Simulation summary

Formula  Symmetry  System  Functional  Remark  Result  experimental value
TiNbRu2  Fm-3m, #225  at p = 15 GPa  PBEsol  -  a 6.075 Å; mass per unit volume 10.16 g/cm³; mean NN distance 2.631 Å; shortest Nb–neighbor distance in the first coordination shell 2.631 Å; maximum first-shell bond length around niobium 2.631 Å; dilatation ΔV/V -5.297 %  -
TaNbCN  P4/mmm, #123  -  r2SCAN  -  a 3.137 Å; unit-cell parameter c 4.448 Å; mass per unit volume 11.38 g/cm³; mean NN distance 2.218 Å  -
rock-salt molybdenum mononitride  -  -  PET-OMat-S (machine-learned potential)  -  V/N 10.2 Å³ per atom  MoN (P63mc): volume 10.01 Å³/atom (diffraction)
rock-salt BaS  Fm-3m  -  PBEsol  -  V/N 31.7 Å³ per atom  volume 32.58 Å³/atom (diffraction)
SnO  -  sheet, +1% biaxial strain in its plane  PBEsol  without LO-TO splitting  highest Γ-point phonon frequency 514 cm⁻¹  -
beryllium bromide (BeBr2)  Ibam, #72  -  rev-vdW-DF2  -  V/N 26.4 Å³ per atom  volume 26.77 Å³/atom (diffraction)
YAg5  P6/mmm  -  PBEsol  -  V/N 19.6 Å³ per atom  -
Cu2ClBr  P3m1  -  LDA  doubtful: it includes the strain energy of another functional's geometry  E_form -0.42 eV per atom  -
NaLaScNbO6  C2/m, #12  under uniaxial strain of +3% in the [100] direction  r2SCAN  -  maximum first-shell bond length around scandium 2.165 Å; strain averaged over the two transverse directions -0.635 %  -
In6Se5S  Cm  -  HSE06@PBE  -  calculated E_g (direct) 0.934 eV  -
In2PI  P-6m2, #187  at p = 2 GPa  r2SCAN  -  calculated energy band gap 0.36 eV  -
fluorite PrO2  Fm-3m, #225  -  LDA  -  mean density of states in a window of roughly ±0.2 eV centred on E_F 2.757 states/eV per atom; average electron speed at the Fermi level 0.404 10⁵ m/s; spin polarization near the Fermi level 100 %; largest atomic spin magnetic moment 1.130 μ_B  ordered moment 0.6 μB (for Pr, low temperature, approximate value)
GeSiO4  P-421m  +2.4% biaxial strain in the (001) plane  revPBE  -  calculated energy band gap 2.66 eV  -
CsErSe4  P4/nbm, #125  under uniaxial strain of -0.8% in the [001] direction  PBEsol  not the ground state  V/N 28.0 Å³ per atom  -
TiTaAlC  P-6m2, #187  -  MACE-MPA-0 (machine-learned potential)  -  relative energy vs. the P-3m1 ordering with 0% heteroatomic pairs 3.989 meV per atom  -
Na2SrGeS4  I-42m, #121  under uniaxial strain of +1.5% in the [001] direction  MACE-MPA-0 (machine-learned potential)  -  strain energy 0.806 meV per atom; uniaxial tensile stress (negative in compression) 0.696 GPa  -